Computed values

Formula  Space group  Case  experimental value  Theory  Remark  Result
AgInI4  I-4  -  -  r2SCAN  -  magnetic moment 0.0 μB/atom
Ag2ScRuO5  #12  -  -  r2SCAN  -  magnetic moment 0.0 μB/atom
Sr2MgIn2N4  #8  -  -  r2SCAN  -  ΔE_f -0.6 eV/atom
TiCoPd2  #99  -  -  PBEsol  the magnetic order is undecided  magnetic moment 0.2 μB/atom
CsBi (001)  #19  -  -  r2SCAN+rVV10  -  specific surface energy 0.2 J/m²
Ta2CO7  P-1  -  -  r2SCAN+rVV10  -  ΔE_f -2.6 eV/atom
Cu2MnSiO4  #121  -  -  r2SCAN+U  the magnetic order is undecided  largest site-resolved magnetic moment 4.10 Bohr magnetons; spontaneous magnetization 0.63 T; lowest energy among non-FM spin configurations, referenced to FM 0.0 meV per magnetic atom
CaAg4O3  R-3m  -  -  r2SCAN  -  ΔE_f -0.8 eV/atom
Sr4CoPd3As4  #194  double counting: fixed, bands: r2scan, kelvin: 600  -  r2SCAN+DMFT at 600 K with a fixed double counting, paramagnetic  -  charge gap of the paramagnetic DMFT solution 0.0 eV
Hf4S5  Pm  -  -  r2SCAN+rVV10  -  ΔE_f -1.7 eV/atom
Ir4GaAl2  #139  -  -  derived from r2SCAN and from the RPA on formation and cohesion (on r2SCAN's orbitals)  -  discrepancy in energy of formation between the random-phase approximation and the exchange-correlation functional 0.03 eV/atom
Sr2Mg3S5  #12  -  -  r2SCAN  -  magnetic moment 0.0 μB/atom
Y5C  #194  -  -  r2SCAN  -  ΔE_f -0.2 eV/atom
CoAgAs  #189  -  -  r2SCAN+rVV10  -  V/N 15 Å³ per atom
Zr3Fe3BeSi2  #189  -  -  r2SCAN  -  V/N 15 Å³ per atom
Ni2Pd5Cu4Au  #164  -  -  r2SCAN  -  compression modulus 171 GPa
YInHfTe5  #156  -  -  r2SCAN+rVV10  -  ρ_calc 6.25 g cm⁻³; decomposition energy (negative if stable) 65 meV per atom; E_coh 4.23 eV/atom
SrMn3HfN5  #36  -  -  r2SCAN  -  ΔE_f -0.8 eV/atom
BiNi3O6  #163  -  -  r2SCAN+U+rVV10  -  ρ_calc 7.49 g cm⁻³; decomposition energy (negative if stable) 28 meV per atom
Li2Fe2Ru2O9  #165  transition: Néel  -  HSE06 fit to orders, Monte Carlo  -  Néel temperature T_N from a fit to HSE06 energies of magnetic orderings 830 K
TiIn2C  C2  -  -  r2SCAN  -  V/N 18 Å³ per atom
MnCoIrSi  #5  -  -  r2SCAN  -  compression modulus 193 GPa
Ni4Si3B  Pm  (11-1) surface, no spin  -  r2SCAN  -  specific surface energy 1.7 J/m²
NiAl2GeO6  #146  -  -  r2SCAN+U  the magnetic order is undecided  largest site-resolved magnetic moment 1.68 Bohr magnetons; spontaneous magnetization 0.26 T; lowest energy among non-FM spin configurations, referenced to FM 0.0 meV per magnetic atom
Sr3RhO5  Pnma  -  -  r2SCAN  -  ρ_calc 5.42 g cm⁻³; decomposition energy (negative if stable) 137 meV per atom; E_coh 5.04 eV/atom
Cr2Sn2S5  C2/m  -  -  r2SCAN+rVV10  -  V/N 23 Å³ per atom
SrCuMoN3  #14  spin-unpolarized  -  r2SCAN  -  V/N 15 Å³ per atom
TaIrSi  #62  -  volume 14.64 Å³/atom (diffraction)  r2SCAN  -  V/N 15 Å³ per atom
Sr2YBiO6  #201  -  -  r2SCAN  -  ρ_calc 6.29 g cm⁻³; decomposition energy (negative if stable) 32 meV per atom; E_coh 5.34 eV/atom
Zn2MoO5  C2/c  -  -  r2SCAN  -  ρ_calc 4.32 g cm⁻³; decomposition energy (negative if stable) 77 meV per atom; E_coh 4.67 eV/atom
Ag2O  #227  -  Ag2O (cubic, Pn-3m): formation enthalpy -31 kJ/mol (298 K)  HSE06  -  ΔE_f 0.0 eV/atom
Mo2S3  #42  -  Mo2S3 (P21/m): density 5.9 g/cm³  rev-vdW-DF2  -  ρ_calc 4.90 g cm⁻³; decomposition energy (negative if stable) 570 meV per atom; N(E_F) 0.65 per eV per atom